First-principles data

- Sn2Si4CGe5 (space group Cm), at 6 GPa: r²SCAN DOS within ~0.4 eV of EF 0.100 states/eV per atom
- AlB3N4 (space group C2/m): PBE+D3(BJ) computed VBM–CBM gap 2.03 eV
- cubic ZrNF (zirconium nitride fluoride) (space group F-43m), +0.5% uniaxial strain along [001]: GGA-PBEsol (remark: without LO-TO splitting) highest Γ-point phonon frequency 522 cm⁻¹
- trigonal ordered Mg0.5Zn0.5O (space group P-3m1): r²SCAN lowest zone-center optical phonon frequency (negative if imaginary) 83.24 cm⁻¹
- monoclinic FeNi3B4 (space group Cm): GGA-PBE magnetic moment per atom 0.08 μB per atom
- trigonal TiMoN2 (space group P3m1), +2.4% biaxial strain in the (0001) plane: GGA-PBE average volume per atom 10.3 Å³ per atom
- In5AlP4As2 (space group Cm), +3% biaxial strain in the (001) plane: PET-MAD-S 1.6 (machine-learned potential) average volume per atom 26.8 Å³ per atom
- orthorhombic Ca2SrTi3O9 (space group Amm2), -1.5% uniaxial strain along [100]: PET-MAD-S 1.6 (machine-learned potential) average volume per atom 11.6 Å³ per atom
- CuSnO2, 2D sheet, +1% uniaxial strain along a shortest lattice vector: GGA-PBEsol nearest-neighbor distance averaged over all atoms 1.998 Å, separation of the outermost nuclei along the surface normal 1.512 Å, minimum distance from O to its nearest neighbors 1.912 Å, maximum first-shell bond length around oxygen 1.935 Å
- hexagonal BaS (barium sulfide) (space group P63/mmc), +2.4% uniaxial strain along [1-100]: GGA-PBE computed lowest direct band-gap energy E_dir 2.312 eV; vs expt.: unstrained BaS (NaCl structure, Fm-3m): smallest direct gap = 3.94 eV (2 K, at X)
- orthorhombic Mn3CoNi4 (space group Cmmm): GGA-PBE (remark: doubtful) enthalpy of formation 0.00 eV atom⁻¹
- NiAs-type molybdenum mononitride, -1.5% biaxial strain in the (11-20) plane: GGA-PBE average volume per atom 9.9 Å³ per atom; vs expt.: unstrained MoN (P63mc): volume = 10.01 Å³/atom (diffraction)
- MnFePd3Ni3 (space group P-4m2): GGA-PBEsol enthalpy of formation -0.08 eV atom⁻¹
- hexagonal LaPd5 (space group P6/mmm): r2SCAN+rVV10 average volume per atom 18.2 Å³ per atom; vs expt.: volume = 17.97 Å³/atom (diffraction)
- rhombohedral RbLiFBr (space group R3m): SevenNet-l3i5+D3(BJ) (machine-learned potential) lowest zone-center optical phonon frequency (negative if imaginary) -69.05 cm⁻¹
- tetragonal Ba2MnFeO6 (space group P4/mmm): GGA-PBEsol magnetic moment per atom 0.69 μB per atom
- tetragonal PdPb2 (space group I4/mcm), +3% biaxial strain in the (001) plane: r²SCAN ε⊥ (normal to the (001) plane) -2.594 %
- monoclinic HfSnS4 (space group C2/m): PBE+D3(BJ) average volume per atom 22.3 Å³ per atom
- orthorhombic In2BiBr (space group Imm2): GGA-PBEsol DOS within ~0.2 eV of EF 0.301 states/eV per atom, avg. Fermi velocity vF 7.032 10⁵ m/s
- AlGaSb2 (space group P-4m2): HSE06@PBE computed VBM–CBM gap 0.87 eV
- orthorhombic Cd5Al3 (space group Amm2), -1.5% biaxial strain in the (001) plane, other dimensions held: PET-OMat-S (machine-learned potential) total energy per atom referenced to zero strain 4.180 meV/atom, average in-plane normal stress (+ tensile, − compressive) -2.188 GPa
- tetragonal Zr2TiSiO8 (space group I-4m2): MACE-MPA-0 (machine-learned potential) lowest zone-center optical phonon frequency (negative if imaginary) 125.3 cm⁻¹
- SnGeBi4Te8, 2D sheet, +3% uniaxial strain in its plane, at right angles to a shortest lattice vector, other dimensions held: GGA-PBE IP 5.07 eV
- tetragonal NiCuAl2 (space group P4/mmm), +1% biaxial strain in the (100) plane: MACE-MPA-0 (machine-learned potential) (remark: without LO-TO splitting) highest Γ-point phonon frequency 318 cm⁻¹
- tetragonal SrCuNiAs2 (space group I-4m2), +0.75% biaxial strain in the (110) plane: GGA-PBEsol DOS within ~0.2 eV of EF 0.396 states/eV per atom, total energy per atom referenced to zero strain 0.534 meV/atom, average in-plane normal stress (+ tensile, − compressive) 0.748 GPa
- cubic Ga3YN4 (space group P-43m): GGA-PBEsol average volume per atom 12.9 Å³ per atom
- orthorhombic Nb5MoN6 (space group Amm2), -2% uniaxial strain along [010]: GGA-PBE maximum first-shell bond length around niobium 2.245 Å, mean strain normal to the load axis 0.493 %
- rhombohedral ordered Ga0.5Al0.5As (space group R3m), -1.6% biaxial strain in the (0001) plane: PBE+D3(BJ) computed VBM–CBM gap 1.06 eV
- orthorhombic Sc2InN3 (space group Immm), +2.4% biaxial strain in the (001) plane, other dimensions held: HSE06 computed lowest direct band-gap energy E_dir 2.964 eV
- hexagonal Y2Fe3Co4C3 (space group P6/mmm): GGA-PBE largest on-site spin moment 1.650 μ_B
- rhombohedral Mg2HfSiO6 (space group R3): MACE-MPA-0 (machine-learned potential) lowest zone-center optical phonon frequency (negative if imaginary) 167.0 cm⁻¹
- Rb2SeBr6 (space group Fm-3m): PET-OMAD-S (machine-learned potential) shear modulus (VRH average) 6.99 GPa, Young's modulus (Voigt–Reuss–Hill average) 17.71 GPa, stiffness matrix element C11 19.28 GPa, stiffness matrix element C12 9.31 GPa, stiffness matrix element C44 8.77 GPa, Poisson's ratio νH in the Hill approximation 0.266